Calculated properties

alpha-PbO2-type SnO2 in Pbcn, temperature: 300
functional: DFT (r2SCAN)
largest eigenvalue of κ_lat (r2SCAN, phonon BTE, T = 300 K): 31.28 W m-1 K-1
isotopically pure average lattice thermal conductivity at 300 K (r2SCAN, BTE): 29.08 W m-1 K-1
τ_4ph⁻¹/τ_tot⁻¹ for heat-carrying modes (r2SCAN-BTE, T = 300 K): 2.5 %
phonon mean free path at 50% cumulative lattice thermal conductivity at 300 K (BTE, r2SCAN): 96.5 nm
lattice thermal conductivity along the a axis at 300 K from the Boltzmann transport equation with r2SCAN: 27.58 W m-1 K-1
lattice thermal conductivity along the b axis at 300 K (BTE, r2SCAN): 25.12 W m-1 K-1
experimental value: SnO2 (rutile, P42/mnm): thermal conductivity 55 W/(m K) (in the basal plane)

intermetallic ZrRu2 in No. 194, (11-21) facet
functional: DFT (r2SCAN)
γ_surf: 2.6 J m⁻²

Ba4Zn3Ga5 in P-6m2
functional: DFT (r2SCAN)
elastic shear modulus: 19 GPa
Young's modulus: 50 GPa

cadmium platinum oxide (CdPt3O6) in No. 65
functional: DFT (r2SCAN)
formation energy: -0.8 eV/atom

BeAl2SiO6 in P21/c
functional: DFT (r2SCAN)
largest eigenvalue of κ_lat (r2SCAN, phonon BTE, T = 300 K): 33.14 W m-1 K-1

calcium silver tantalum oxide (Ca2AgTaO6) in No. 11
functional: r2SCAN's bands fitted to HSE06's (with spin-orbit coupling)
band gap (+) or band overlap (−) of the band structure used, in HSE06 with SOC: 1.67 eV

LiZnGaGeP2S2 in No. 113, temperature: 300
functional: DFT (r2SCAN)
κL along c at 300 K (r2SCAN-BTE): 5.97 W m-1 K-1

CuAlSi2As4 in No. 112
functional: DFT (r2SCAN)
net magnetization: 0.0 μB per atom

intermetallic TaNb2Sn in No. 63
functional: DFT (r2SCAN)
computed E_gap: 0.0 eV

ordered Hg0.5Cd0.5Te in No. 156
functional: DFT (r2SCAN)
net magnetization: 0.0 μB per atom

La2YGa2Al3O12 in No. 142
functional: DFT (r2SCAN)
ρ: 5.48 g/cc
energy relative to the most stable decomposition products: 42 meV/atom
cohesive energy per atom: 6.34 eV/atom

calcium iron scandium oxide (CaFeScO4) in No. 11, gap: HSE06, wavelength: 193, thickness: 500
functional: r2SCAN+U with independent particles and HSE06's gap
variation of the optical absorption onset with polarisation: 0.43 eV
abs. coeff. (193 nm): 47.60 per μm
maximum theoretical power conversion efficiency (PCE) of a solar absorber layer 500 nm thick: 2.5 %
high-frequency dielectric constant ε∞ in the independent-particle approximation: 4.35
Abbe number Vd: 20.2

Sn3SbTe2 in No. 71
functional: the RPA on formation and cohesion (on r2SCAN's orbitals)
cohesive energy E_coh from ACFDT-RPA: 3.02 eV/atom

rhenium nitride (Re4N) in No. 166
functional: a learned potential, on a structure that the potential relaxed and DFT didn't
volume after relaxation with a machine-learning interatomic potential instead of DFT: 12.69 Å^3/atom
MLFF formation energy E_form of the MLFF-optimised structure without DFT re-optimisation: 0.064 eV/atom
MLP-predicted formation energy with respect to competing phases for a structure relaxed by the MLP only, without DFT: 78 meV/atom

cesium potassium arsenide (CsKAs) in No. 166
functional: r2SCAN+rVV10
elastic shear modulus: 8 GPa
Young's modulus: 21 GPa

Rb4PbTiO6 in C2/m
functional: r2SCAN+U
net magnetization: 0.0 μB per atom

tantalum oxynitride (TaON) in No. 14
functional: hybrid DFT (HSE06)
computed min. direct gap: 2.23 eV
experimental value: TaON (C2/m): smallest direct gap 2.59 eV (powder, optical)

intermetallic Ti3Mo5Rh2 in No. 123
functional: DFT (r2SCAN)
ρ0λ: 12.5 10⁻¹⁶ Ω m²
best-axis ρλ product: 9.9 10⁻¹⁶ Ω m²
ρλ along the worst axis: 25.4 10⁻¹⁶ Ω m²
signed spin polarisation of the current (majority +, minority −): 0.00 %

TiRuRhAl in F-43m
functional: DFT (r2SCAN)
ρ: 8.37 g/cc
energy relative to the most stable decomposition products: -50 meV/atom
cohesive energy per atom: 6.06 eV/atom

NiAs-type PtBi in P63/mmc
functional: r2SCAN+rVV10
bulk modulus B: 125 GPa

intermetallic InBi2 in No. 191
functional: r2SCAN+rVV10
volume per atom: 30 Å^3/atom

niobium diboride (NbB2) in No. 141, spin-orbit: if heavy
functional: linear response in r2SCAN
λep: 0.69
experimental value: NbB2 (P6/mmm): electron–phonon coupling constant 0.36 (polycrystal, by McMillan's formula, McMillan formula from calorimetric Tc and Debye temperature)

cadmium scandium oxide (CdSc2O4) in No. 62
functional: DFT (r2SCAN)
bulk modulus B: 170 GPa

iridium diphosphide (IrP2) in No. 14, temperature: 300
functional: Boltzmann equation in r2SCAN
Tr(κL)/3 (r2SCAN, T = 300 K): 51.2 W m-1 K-1
minimum principal component of κph(300 K) from the BTE at the r²SCAN level: 46.27 W m-1 K-1
r2SCAN Boltzmann-transport lattice thermal conductivity anisotropy (highest/lowest direction) at 300 K: 1.16
mean phonon Γ/ω at 300 K (r2SCAN BTE): 0.32 %
relative coherence contribution to the lattice thermal conductivity at 300 K (BTE, r2SCAN): 0.19 %

ordered Hg0.5Cd0.5As2 in No. 22
functional: r2SCAN+rVV10
computed E_gap: 0.0 eV

copper magnesium oxide (Cu2MgO4) in No. 57
functional: DFT (r2SCAN)
bulk modulus B: 118 GPa

α-ruthenium tetraphosphide in No. 14
functional: DFT (r2SCAN)
bulk modulus B: 157 GPa

rhombohedral BiAlO3 in No. 161
functional: r2SCANh
computed E_gap: 4.2 eV

beryllium vanadium oxide (BeV2O6) in No. 5
functional: r2SCAN+U
net magnetization: 0.0 μB per atom

copper manganese telluride (CuMnTe2) in No. 122
functional: DFT (r2SCAN)
site magnetic moment (max.): 4.20 Bohr magnetons
μ_0M_s: 0.42 T
magnitude of the spin polarization at the Fermi level: 100 %
energy of the lowest non-ferromagnetic order relative to the ferromagnetic state: 74 meV per magnetic atom

calcium tantalum nitride (CaTa2N2) in No. 164, no spin
functional: DFT (r2SCAN)
volume per atom: 14 Å^3/atom

Li2CuAlSi2 in P-4m2, spin-orbit: if heavy
functional: r2SCAN with the coupling to phonons
γ (r2SCAN, with SOC correction if any): 5.72 mJ/(mol K²)